Simulation summary

Formula  Symmetry  Functional  ΔH_f [eV atom⁻¹]  experimental value
Li1 P5  Pna21, #33  PET-OMAD-S (machine-learned potential)  -0.2  -
Al5 Co2  C2/m, #12  DFT-PBE  -0.3  Al5 Co2 (P63/mmc): formation enthalpy -290 kJ/mol (experimental value quoted from de Boer et al.)